Compound, Space group, System, lab value, Theory, Remark, Result
lanthanum yttrium oxide LaY3O6, "Cm, no. 8", -, -, LDA, doubtful: it includes the strain energy of another functional's geometry, mixing enthalpy with respect to P-3m1 La2O3 and P-3m1 Y2O3 17.82 meV atom⁻¹
FePt2Au, R-3m, "(11-20) surface, 6.9 Å film", -, EAM (force field), -, surface energy 2.06 J m⁻²
La4AsTe3, "I4/mmm, no. 139", -, -, r²SCAN, -, a-axis lattice constant 6.425 Å; lattice constant c 12.85 Å
vanadium gallium carbide V2GaC, "P63/mmc, no. 194", "Ta_V center, 25% Ta", -, r²SCAN, -, electronic density of states near the Fermi level (within about 0.4 eV) 0.528 states/eV per atom
calcium niobium platinum germanide Ca2NbPt3Ge4, "P-4m2, no. 115", "neutral Va_Ge center (site 1 of 3), 30-atom cell", -, r²SCAN, -, electronic density of states near the Fermi level (within about 0.4 eV) 0.447 states/eV per atom
aluminate sodalite Cd4Al6O12Te, -, -, -, r²SCAN, -, a-axis lattice constant 8.976 Å
C49-TiSi2, -, "Mo_Ti center, 25% Mo", -, MS-PBEl, -, electronic density of states near the Fermi level (within about 0.4 eV) 0.389 states/eV per atom
(110) ordered TaW0.5Mo0.5 surface, "P4mm, no. 99", 6.8 Å film, -, PBEsol, -, surface energy 3.15 J m⁻²
vanadium molybdenum oxide VMoO5, "P4/n, no. 85", -, "ordered moment 0.41 μB (for V, 2 K, neutron powder diffraction)", r²SCAN, -, electronic density of states near the Fermi level (within about 0.4 eV) 0.032 states/eV per atom; spin polarization near EF 55.43 %; maximum local spin moment 0.720 Bohr magnetons
Ba2LaTaO6, C2/m, -, -, r²SCAN, -, "isotropic shear modulus μ (Hill approximation) 45.94 GPa; Hill Young's modulus EH 123.5 GPa; isotropic Poisson ratio (VRH) 0.344; longitudinal sound speed in the polycrystalline material 5.218 km s⁻¹; speed of sound (shear waves, polycrystal) 2.547 km s⁻¹; Debye temperature from elastic wave velocities 336.7 K"
BaSi2, R-3m, "La substituting for Ba, 1 in 8", -, BLYP, doubtful: it includes the strain energy of another functional's geometry, ΔE_sub 0.00 eV
Mg2Cd2S3Te, R3m, "(11-20) surface, 4.2 Å film", -, r²SCAN+rVV10, -, electron affinity 3.36 eV
La-Al compound La3Al2, "P4/mbm, no. 127", -, -, SCAN+rVV10, -, electronic density of states near the Fermi level (within about 0.4 eV) 1.132 states/eV per atom
Ti2PtCuAl2, P-6m2, "(11-20) surface, 6.5 Å film", -, HSE06, -, WF 4.77 eV
Hf-Ni-Zn compound Hf2Ni2Zn3, "C2/m, no. 12", -, -, PBEsol+DMFT, -, maximum long-time d-shell magnetic moment in the paramagnetic phase 0.046 Bohr magnetons; maximum equal-time d-shell moment 0.996 Bohr magnetons; quasiparticle mass enhancement 1/Z 1.068
(110) CsKSiH6 surface, "F-43m, no. 216", 8.6 Å film, -, PET-OMat-S (machine-learned potential), -, surface energy 0.13 J m⁻²
LuScS2Br2, -, "neutral Va_Lu center in a sheet, 36-atom cell", -, BEEF-vdW, doubtful, WF 7.10 eV
Nb-Ni-Al compound NbNi2Al5, "I4/mmm, no. 139", "(100)-oriented surface, 3.9 Å film", -, r²SCAN, -, average nearest-neighbour interatomic distance 2.426 Å; separation of the film's two opposite outermost atomic planes 2.115 Å; shortest interatomic contact 2.358 Å
In-Sn compound In7Sn2, "P-31m, no. 162", "neutral Va_In center (next to 6 In and 6 Sn), 27-atom cell, In-rich", -, MS-PBEl, doubtful: it includes the strain energy of another functional's geometry, ΔEf 0.17 eV
Fe-Rh-Al compound FeRh2Al3, "P4/mmm, no. 123", "(110)-oriented surface, 6.2 Å film", -, PBEsol+DMFT, -, maximum long-time d-shell magnetic moment in the paramagnetic phase 1.724 Bohr magnetons; maximum equal-time d-shell moment 2.217 Bohr magnetons
RuCo5, P-3m1, -, -, LDA (VWN), -, electronic density of states near the Fermi level (within about 0.4 eV) 1.110 states/eV per atom; spin polarization near EF -31.31 %; maximum local spin moment 1.650 Bohr magnetons
Ag-Cu-In compound AgCu3In, "P-1, no. 2", "neutral In_Cu center (site 4 of 4), 30-atom cell", -, rev-vdW-DF2, -, electronic density of states near the Fermi level (within about 0.4 eV) 0.300 states/eV per atom
Ru4Al3B2, P4/mmm, -, -, MS-PBEl, -, electronic density of states near the Fermi level (within about 0.4 eV) 0.257 states/eV per atom
La-Ir-Ga compound LaIrGa3, "I4mm, no. 107", "(100)-oriented surface, 4.3 Å film", -, r²SCAN, doubtful, electronic density of states near the Fermi level (within about 0.2 eV) 0.842 states/eV per atom
Ca-Ir-Zn compound Ca3Ir2Zn3, "Cmcm, no. 63", "(001)-oriented surface, 22.2 Å film", -, PBEsol, -, WF 3.86 eV
Ni-Sn-Bi compound NiSnBi, "R-3m, no. 166", -, -, BEEF-vdW, doubtful: it includes the strain energy of another functional's geometry, ΔHf -0.04 eV atom⁻¹
NbRhAu, I4mm, "(100) surface, 8.4 Å film", -, r²SCAN, -, electronic density of states near the Fermi level (within about 0.2 eV) 0.790 states/eV per atom
lithium thallium iodide Li2TlI3, "P-4m2, no. 115", "Cd_Tl center, 1 in 4", -, r²SCAN, -, net spin magnetisation per cell 1 Bohr magnetons
Zr-Ni-Cu compound ZrNiCu4, "F-43m, no. 216", "neutral Va_Zr center, 24-atom cell", -, r²SCAN+rVV10, -, electronic density of states near the Fermi level (within about 0.4 eV) 0.527 states/eV per atom
Ti-W-Al compound Ti2WAl, "P4/mmm, no. 123", "neutral W_Ti center, 32-atom cell, from the pure elements", -, PET-OMat-S (machine-learned potential), -, ΔEf 0.44 eV
W-Mo compound W6Mo, "I4/mmm, no. 139", -, -, PBEsol, without LO-TO splitting, highest phonon wavenumber at q = 0 (without LO–TO splitting) 241 cm-1
Ag3Ga2AlSeS5, P1, -, -, PET-OMat-S+D3(BJ) (machine-learned potential), -, isotropic shear modulus μ (Hill approximation) 17.17 GPa; Hill Young's modulus EH 47.41 GPa; frequency of the highest optical mode at Γ in the computed cell 451.3 cm-1; mixing enthalpy with respect to I-4 Ag3Ga2AlSe6 and I-4 Ag3Ga2AlS6 4.516 meV atom⁻¹; isotropic Poisson ratio (VRH) 0.381; longitudinal sound speed in the polycrystalline material 4.367 km s⁻¹